crystal & space group & system & functional & remark & result & experiment \\
\hline
Cs3KP2O6F2 & Pmn21 & - & SevenNet-0 (machine-learned potential) & - & shear modulus (Hill average) 9.58 GPa; Young's modulus (Hill average) 24.99 GPa; highest zone-centre vibration of the computed cell 1116 cm⁻¹; energy of mixing from K2PO3F and Cs2PO3F in the Pnma structure 5.041 meV/atom; Poisson's ratio (Hill average) 0.304; longitudinal speed of sound in a polycrystal 3.067 km/s & - \\
AlNiRuTa & P4mm & (110) surface plane, t_film = 8.6 Å & DFT (PBE) & - & density of states within about 0.2 eV of the Fermi level 0.757 states/eV per atom & - \\
SnNiRuSi & Pmn2₁ & - & SevenNet-l3i5 (machine-learned potential) & - & volume 15.8 Å³ per atom & - \\
HgCdS₂ & R3m & (112̄0) surface plane, t_film = 10.5 Å & DFT (PBE) & - & ionization potential 5.77 eV & - \\
BN (boron nitride) & P6̄m2 & two-dimensional crystal, layer number N = 1 & revPBE & - & ionization potential 5.71 eV & - \\
TaHf₂S₅Se & Cm & two-dimensional crystal, layer number N = 1 & PBE+D3(BJ) & - & density of states within about 0.2 eV of the Fermi level 0.297 states/eV per atom & - \\
NbSiC₂ & R3m & neutral Cu interstitial, relative to the pure elements, supercell of 28 atoms & DFT (PBE) & - & defect formation energy 1.40 eV & - \\
NiZrSi₂ & Pmn2₁ & - & DFT (PBE) & - & lowest optical phonon at the zone centre (negative if imaginary) 96.00 cm⁻¹ & - \\
MoB₄ (molybdenum tetraboride) & Immm & (110) surface plane, t_film = 15.2 Å & DFT (PBEsol) & - & surface energy 2.26 J/m² & - \\
TaHfSe₄ & P2/m & - & rev-vdW-DF2 & - & energy of formation -1.10 eV per atom & - \\
Ge₂SbAlS₅ & P3m1 & two-dimensional crystal, layer number N = 1 & HSE06@PBE & doubtful & electron affinity 4.05 eV & - \\
rock-salt titanium(IV) carbide & - & B atom occupying a C lattice site, 1 of 16 replaced & DFT (r2SCAN) & - & substitution energy 1.38 eV & - \\
AlN (aluminium nitride) & Fm3̄m & Se atom occupying a N lattice site, 1 of 16 replaced & SevenNet-l3i5 (machine-learned potential) & - & substitution energy 7.42 eV & - \\
LaScO₃ (lanthanum scandium oxide) & P2₁/m & - & DFT (PBE) & - & volume 16.2 Å³ per atom & LaScO3 (Pnma): volume = 13.31 Å³/atom (diffraction) \\
AlTh₂ & I4/mcm & (101) surface plane, t_film = 9.0 Å & DFT (r2SCAN) & - & work function 3.19 eV & - \\
TiO₂ (titanium(IV) oxide) & - & (001)-oriented film, t ≈ 9 Å, outermost O atoms replaced with Se & DFT (LDA) & - & work function 5.65 eV & - \\
Ti₅ZrN₆ & C2/m & (100) surface plane, t_film = 6.4 Å & DFT (PBEsol) & - & density of states within about 0.2 eV of the Fermi level 0.368 states/eV per atom & - \\
LiC & Immm & (010) surface plane, t_film = 16.9 Å & DFT (PBEsol) & - & electron affinity 3.59 eV & - \\
rhombohedral Al4C3 & R-3m & neutral C vacancy (6-fold site), 49-atom cell, C-rich & WC & doubtful: it includes the strain energy of another functional's geometry & defect formation energy 3.00 eV & - \\
Cd3Hg2S4Se & R3m & (11-20) surface, 8.5 Å film & DFT (PBE) & - & calculated smallest direct gap 1.161 eV & - \\
Bi₃Pt₂Sb & R3̄ & - & DFT (PBE) & doubtful: it includes the strain energy of another functional's geometry & energy of formation -0.25 eV per atom & - \\
Ge15Si & Pm & neutral Ge vacancy (site 2 of 15), 32-atom cell & DFT (PBE) & - & mean outward shift of the defect site's first shell of neighbours -0.255 Å; largest shift of a host atom 0.288 Å & - \\
RuReTi₂ & Fm3̄m & (110) surface plane, t_film = 6.6 Å & DFT (PBE) & - & work function 4.69 eV & - \\
AlHfN & Pmn2₁ & - & DFT (LDA) & - & density of states within about 0.4 eV of the Fermi level 0.254 states/eV per atom & - \\